Zr2VB4 (space group Immm), +1.2% biaxial strain in the (001) plane by r²SCAN (remark: without LO-TO splitting) → highest phonon wavenumber at q = 0 (without LO–TO splitting) 878 cm⁻¹
Ni3Sn (space group P63/mmc), +2.4% uniaxial strain along [1-100] by BEEF-vdW → softest optical mode frequency at q = 0 (negative if unstable) 87.68 cm⁻¹
Cu₂AlInW₄O₁₆ (space group C2) by HSEsol → harmonic mean of the directional hole effective masses 3.628 m_e, Hill-averaged shear modulus GH 56.82 GPa, modulus of elasticity (Hill average) 150.2 GPa, largest normal-mode wavenumber at the simulation cell's Brillouin-zone center 941.5 cm⁻¹, E_mix (ref. CuInW₂O₈ and CuAlW₂O₈, both C2/c) 12.79 meV per atom, Voigt-Reuss-Hill Poisson ratio ν_VRH 0.322
Tl₆WO₁₂ (space group R-3), keeping the Sc₆WO₁₂ lattice by DD-RSH-CAM → theoretical band gap 2.85 eV
TlCu₃O₂ (space group P2) by HISS → theoretical smallest direct gap 1.242 eV
ZnNi₂Ga (space group Fm-3m) by GGA-PBEsol → V/N 11.7 Å³ per atom
Zr₂CoNi (space group P2₁/m), biaxially strained by +0.5% in the (001) plane by MACE-MPA-0 (machine-learned potential) → softest optical mode frequency at q = 0 (negative if unstable) 71.25 cm⁻¹
Cu₃Pt (space group R-3m) by PET-OMat-S (machine-learned potential) → softest optical mode frequency at q = 0 (negative if unstable) -45.13 cm⁻¹
CuAgS4O10 (space group P-1) by rVV10 (remark: without LO-TO splitting) → highest phonon wavenumber at q = 0 (without LO–TO splitting) 1056 cm⁻¹
Ti2Ru3Sn (space group P-3m1), on the lattice of Sc2Ru3Sn by r2SCAN-L → theoretical smallest direct gap 0.434 eV
IrRu₇ (space group Fm-3m), keeping the IrPt₇ lattice by DFT-LDA → DOS near EF (about ±0.2 eV) 1.175 states/eV per atom
Zr₃In (space group P6₃/mmc) by HSE → DOS near EF (about ±0.2 eV) 0.591 states/eV per atom, Hill-averaged shear modulus GH 49.42 GPa, modulus of elasticity (Hill average) 127.7 GPa, second-order elastic constant C11 162.4 GPa, second-order elastic constant C12 79.02 GPa, second-order elastic constant C13 58.23 GPa
NbWS2Te2 (space group P3m1) by PBEsol+DMFT → maximum long-time d-shell magnetic moment in the paramagnetic phase 0.299 Bohr magnetons, largest instantaneous d-electron local moment 1.727 Bohr magnetons, m*/m_band 1.163
lonsdaleite-type Sn, (0001) biaxial strain, ε∥ = -1.5%, ε⊥ = 0 by vdW-DF2 (remark: without LO-TO splitting) → highest phonon wavenumber at q = 0 (without LO–TO splitting) 169 cm⁻¹; vs measured: unstrained Sn (beta-Sn, body-centred tetragonal, I41/amd): highest zone-centre phonon 125.1 cm⁻¹ (300 K, Raman scattering)
AgScSe₂ (space group I-42d) by HSE → E_form -1.17 eV atom⁻¹
rock-salt MgSe (space group Fm-3m), -3% biaxial strain in the (001) plane by r²SCAN → V/N 19.5 Å³ per atom
Mg₂RhAl₃ (space group P6₃/mmc) by PET-OMat-S (machine-learned potential) → E_form -0.44 eV atom⁻¹
β-Si₃N₄, biaxially strained by +0.5% in the (0001) plane by HSE → theoretical band gap 5.87 eV; vs measured: unstrained Si3N4 (amorphous): band gap 5.0 eV (approximate value)
Hf₂Ti₂AsSb (space group I4mm) by optB88-vdW → V/N 19.0 Å³ per atom
Ca₂MgY (space group P4mm) by GGA-PBEsol → ⟨ρλ⟩ (orientational average) 16.33 10⁻¹⁶ Ω m², bulk resistivity × MFP, basal plane 15.70 10⁻¹⁶ Ω m², ρ × λ parallel to the c axis 17.75 10⁻¹⁶ Ω m², Voigt-Reuss-Hill Poisson ratio ν_VRH 0.278, vL (polycrystal) 4.220 km/s, polycrystalline shear wave velocity 2.339 km/s
HfMoWC₂ (space group R3m) by N12 → E_form -0.27 eV atom⁻¹
ordered Zn₀.₅Cd₀.₅Te (space group Cm) by r²SCAN → E_form -0.56 eV atom⁻¹
Ba3Ca (space group Pm-3m) by BEEF-vdW → V/N 58.5 Å³ per atom
Mo₄GaC₂As (space group P-6m2) by PET-OMAD-S (machine-learned potential) → second-order elastic constant C44 102.0 GPa, Voigt-Reuss-Hill Poisson ratio ν_VRH 0.333, vL (polycrystal) 5.739 km/s, polycrystalline shear wave velocity 2.870 km/s, ΘD (elastic) 406.8 K